Calculated properties

With r²SCAN, we obtain for Tb$_2$Co$_2$Al (space group Immm) an elongation of the Wulff shape of 1.01, an equilibrium morphology flatness of 1.19, a percentage of total facet area from the dominant form in the equilibrium morphology of 41 %, a weighted surface energy of the Wulff shape of 1.33 J/m² and a sphericity of the Wulff shape of 0.95.
Calculations on AcP (space group Fm$\bar{3}$m) with PBEsol, harmonic yield a PBEsol frequency of the lowest zone-center optical mode (imaginary given as negative) of 139 1/cm, an ω$_{max}$(Γ) (PBEsol, no NAC) of 139 1/cm, a lowest phonon frequency at cell-doubling q-points (PBEsol, negative if imaginary) of 67 1/cm, a PBEsol minimum phonon frequency ω$_{min}$ (negative if imaginary, otherwise set to 0) of 0 1/cm, a maximum lattice vibrational frequency at the PBEsol level of 269 1/cm and a centroid of the PBEsol phonon density of states of 144 1/cm.
With r²SCAN, we obtain for LaRhBi (space group Pnma) a density of 10.09 g/cm^3, an energy above the convex hull of competing phases of 37 meV per atom, a cohesion energy of 4.74 eV per atom and a N(E$_F$) of 0.89 per eV per atom.
Calculations on Hg knocked out of GaSb at −1.1% strain with PBEsol Born-Oppenheimer dynamics with relativistic knock-on kinematics yield a knock-on threshold electron energy of 317 keV.
Calculations on LiNbO3-type MgTiO$_3$ (space group R3c) (ion: O, by: vacancy, directions: 1) with a learned potential (on structures that it relaxed and DFT didn't) yield an O vacancy migration barrier from a machine-learned potential of 0.98 eV.
Calculations on GaAl$_2$RhO$_6$ (space group R$\bar{3}$) (ion: Cu, by: interstitial, directions: 1) with r2SCAN (on a learned potential's structures, which DFT didn't relax again where its forces were small, with any size correction from that potential's own relaxations) yield a diffusion barrier for interstitial Cu of 1.88 eV.
Calculations on ThB$_2$ (space group P6/mmm) with PBE yield an atomic volume of 13.5 A^3/atom.
With r²SCAN, we obtain for α-K$_2$TaF$_7$ a magnetic moment per atom of 0.00 Bohr magnetons per atom.
Calculations on the CeNiSi (112) surface (space group I4$_1$md) with RPBE (remark: on the Ni side of (112), nearest to Ni and Si) yield an activation barrier E$_a$ for dissociating gaseous N$_2$ on the surface, calculated with the RPBE functional of 0.68 eV, a N$_2$ dissociation TS energy (RPBE) of 0.68 eV and a RPBE energy of N$_2$ fragments coadsorbed on neighboring sites of -1.65 eV.
Experimentally, BaHfN2 (P4/nmm) has a band gap of 2.17 eV (polycrystal, optical absorption edge). Calculations on BaHfN2 (space group P4/nmm) with r2SCAN+rVV10 yield a theoretical E$_g$ of 1.62 eV.
When Sn (I41/amd) is measured, the work function is 4.4 eV ((100) face). With PBE, we obtain for the (100) face of gray tin (Sn) a work function of 4.23 eV.
Calculations on Pd4Se (space group Cmcm) with r²SCAN yield an atomic volume of 17.5 A^3/atom.
Measurements on NbS3 (type II, P21/m) find a band gap of 0.38 eV (Peierls (CDW) gap 2Δ, below the Peierls transition, resistivity). With PBE, we obtain for NbS3 (space group P-1) (no spin) a theoretical minimum direct energy gap of 0.68 eV.
With HSE06 defect energies in mass action, we obtain for 4H-SiC, doped with 10^18.4 cm⁻³ Al, grown at 1700 °C with anion share 1 a common logarithm of the number of holes per cubic centimeter of 17.34, a log10(compensating charge concentration [cm^-3]) of 12.83 and a dopant supersaturation of -0.918 eV.
With the Hubbard-I limit (on PBEsol, with multiplets scaled to measurement), we obtain for LaEuAsSe (space group P4/mmm) a f-ion valence in the Hubbard-I approximation of 2.
With r²SCAN, we obtain for Bi$_2$Hf$_4$N$_3$ (space group P$\bar{3}$m1) an enthalpy of formation of -1.27 eV per atom.